{"compound": "ordered Ga0.5Al0.5Sb", "space_group": "No. 160", "system": "Zn atom occupying an Al lattice site (Zn_Al), under +2.4% of biaxial strain in the (0001) plane ({111} on the underlying cubic axes), 1 in 7", "method": "PBEsol", "length of lattice vector a [Å]": 4.448, "c-axis lattice parameter [Å]": 20.85, "⟨d⟩ from the doped site to its 4 NNs [Å]": 2.636, "volumetric strain based on volume per atom [%]": -0.693}
{"compound": "rock-salt AgCl", "space_group": "Fm-3m", "system": "(001) surface, 11.2 Å film", "method": "r2SCAN", "EA [eV]": 4.20, "observed": "AgCl (Fm-3m): electron affinity = 3 eV"}
{"compound": "costibite CoSbS", "space_group": "No. 31", "system": "neutral S-on-Sb antisite (S_Sb), 24-atom cell, from the pure elements", "method": "rev-vdW-DF2", "remark": "doubtful: it includes the strain energy of another functional's geometry", "defect formation enthalpy ΔHf [eV]": -0.10}
{"compound": "ordered Hf0.25Ti0.75N", "space_group": "No. 166", "system": "neutral Ti vacancy (V_Ti) (site 1 of 2), 32-atom cell", "method": "r2SCAN", "average outward breathing displacement of the defect's nearest neighbours [Å]": 0.085, "maximum host-atom displacement [Å]": 0.086}
{"compound": "CoNi2Cu", "space_group": "No. 25", "system": "(110)-oriented surface, 6.0 Å film", "method": "PBEsol", "density of states within about 0.2 eV of the Fermi energy [states/eV per atom]": 1.232, "spin polarisation in the vicinity of the Fermi level [%]": -77.25, "largest single-site spin moment (m_max) [μB]": 1.765}
{"compound": "Li3LaCSe", "space_group": "No. 156", "method": "PBE", "elastic tensor component C13 [GPa]": 18.23, "elastic tensor component C33 [GPa]": 113.6, "elastic tensor component C44 [GPa]": 32.27, "Poisson's ratio (Hill)": 0.202, "vL (polycrystal) [km/s]": 4.874, "isotropic aggregate VS [km/s]": 2.980}
{"compound": "CuAl2-type Zr2Ni", "system": "(101)-oriented surface, 6.1 Å film", "method": "PBE", "WF [eV]": 3.56}
{"compound": "Si3GeO8", "space_group": "C2", "method": "PBEsol", "remark": "doubtful: it includes the strain energy of another functional's geometry", "energy of mixing ΔE_mix (reference states: GeO2 and SiO2, both in space group P41212) [meV per atom]": 7.639}
{"compound": "MoGeSi", "space_group": "I4mm", "method": "PBEsol", "cell volume per atom [A^3/atom]": 14.0}
{"compound": "NbW3", "space_group": "No. 65", "system": "(010)-oriented surface, 9.0 Å film", "method": "PET-OMat-S (machine-learned potential)", "surface energy per unit area [J/m^2]": 2.96}
{"compound": "monoclinic ZrO2", "space_group": "No. 14", "system": "(010)-oriented surface, 10.4 Å film", "method": "LDA", "calculated Eg [eV]": 2.15, "observed": "bulk ZrO2 (P21/c): band gap = 5.5 eV"}
{"compound": "anti-PbCl2-type Cs2Se", "method": "LDA", "calculated Eg^dir [eV]": 1.629}
{"compound": "ReRh", "system": "film, in (110) orientation,, about 10 Å thick ({100} on the underlying cubic axes), with Pt for the outermost Rh", "method": "PBE", "density of states within about 0.2 eV of the Fermi energy [states/eV per atom]": 1.194}
{"compound": "NbMo", "system": "film, in (100) orientation,, about 8 Å thick, with Re for the outermost Mo", "method": "PBEsol", "remark": "doubtful", "density of states within about 0.2 eV of the Fermi energy [states/eV per atom]": 0.968}
{"compound": "GdPd3", "space_group": "No. 221", "method": "PBE", "remark": "doubtful", "density of states within about 0.2 eV of the Fermi energy [states/eV per atom]": 0.412, "spin polarisation in the vicinity of the Fermi level [%]": 0.00}
{"compound": "ordered Cs0.5Rb0.5O", "space_group": "No. 44", "method": "PBE", "remark": "without LO-TO splitting", "highest optical phonon frequency at Γ [cm⁻¹]": 771}